Q: What does r2SCAN+rVV10 give for ordered RuGe₀.₅Si₀.₅ (P2₁)?
A: The mean atomic volume is 14 Å3/atom.

Task: estimate the PBEsol result for GeHfO3 (Amm2).
Answer: mean atomic volume 14 Å3/atom

Q: What does PBEsol give for ordered InSb₀.₂₅As₀.₇₅ (P3m1) (+0.8% biaxial strain in the (0001) plane)?
A: The mean atomic volume is 30 Å3/atom.

Q: What does SevenNet-0 (machine-learned potential) give for B₂NAs (R3m) (remark: doubtful: it relaxed to a cell whose proportions differ from the given one's by over 8%)?
A: The mean atomic volume is 9 Å3/atom.

Task: estimate the PET-MAD-S 1.6 (machine-learned potential) result for TiPt3Si3Ge (Pm) (-1% uniaxial strain along [010]).
Answer: mean atomic volume 16 Å3/atom

Task: estimate the GFN1-xTB (tight binding) result for WMoS4 (Cc) (remark: doubtful: it relaxed to a cell whose proportions differ from the given one's by over 8%).
Answer: mean atomic volume 17 Å3/atom

Task: estimate the PET-OMAD-S (machine-learned potential) result for ordered SrHf₀.₅Ti₀.₅O₃ (P4/mmm) (at 3 GPa).
Answer: mean atomic volume 13 Å3/atom

Task: estimate the PBEsol result for Cs2SnCdCl6 (P4/mmm) (at 8 GPa).
Answer: mean atomic volume 26 Å3/atom

Task: estimate the PBE result for Cr4ZnSiC2 (P-6m2).
Answer: mean atomic volume 11 Å3/atom

Q: What does PBEsol give for TaGaSr₂O₆ (I4/m) (-3% uniaxial strain along [001])?
A: The mean atomic volume is 12 Å3/atom.
In experiments on unstrained TaGaSr2O6 (I4/m), the volume is 12.27 Å³/atom (298 K, diffraction).

Task: estimate the SevenNet-l3i5+D3(BJ) (machine-learned potential) result for WMoS2Se2 (P-6m2) (at 4 GPa).
Answer: mean atomic volume 17 Å3/atom

Task: estimate the MACE-MPA-0 (machine-learned potential) result for ScAlO3 (C2/m) (+0.8% biaxial strain in the (001) plane).
Answer: mean atomic volume 12 Å3/atom
In experiments on unstrained ScAlO3 (Pnma), the volume is 9.30 Å³/atom (293 K, diffraction).

Q: What does r2SCAN+rVV10 give for zinc-blende Si₀.₅Ge₀.₅?
A: The mean atomic volume is 21 Å3/atom.

Task: estimate the PBEsol result for ZrAl₄MgN₆ (Cm).
Answer: mean atomic volume 11 Å3/atom

Q: What does revTPSS give for Li2TaNbO6 (Fm-3m)?
A: The mean atomic volume is 12 Å3/atom.

Q: What does PBE+D3(BJ) give for AsF5 (I4/m) (at 1 GPa)?
A: The mean atomic volume is 13 Å3/atom.
Measurements on AsF5 (P63/mmc) at ambient pressure find a volume of 15.42 Å³/atom (diffraction).